BaGd2ZnO5 (Pnma): theory against experiment

Static dielectric constant: calculated: HSE06+D3 19.8; r2SCAN+rVV10, with HSE06's ε∞ 19.9; revPBE 30.3; HSEsol 21; DFT (PBE) 27; PBE+D3 23.8; r2SCAN and HSE06 21.3; r2SCAN+D3, with HSE06's ε∞ 20.2; r2SCAN+D4, with HSE06's ε∞ 20.7; DFT-LDA 21.7; BLYP 30.4; revPBE+D3 23.6; r2SCAN, with HSE06's ε∞ 21.3; DFT (PBEsol) 23.8 | experiment: 17.2 (ceramic, at 9.8 GHz)
Volume: calculated: r2SCANh 14.24 Å³/atom; BLYP 15.19 Å³/atom; DFT (r2SCAN) 14.28 Å³/atom; HSEsol 13.89 Å³/atom; PBE+D3 14.25 Å³/atom; hybrid DFT (HSE06) 14.3 Å³/atom; r2SCAN+D4 14.17 Å³/atom; DFT (PBE) 14.61 Å³/atom; revPBE+D3 14.27 Å³/atom; RPBE 15.09 Å³/atom; DFT (PBEsol) 13.97 Å³/atom; DFT-LDA 13.52 Å³/atom; PBE0 14.31 Å³/atom; revPBE 14.95 Å³/atom | experiment: 14.34 Å³/atom (diffraction)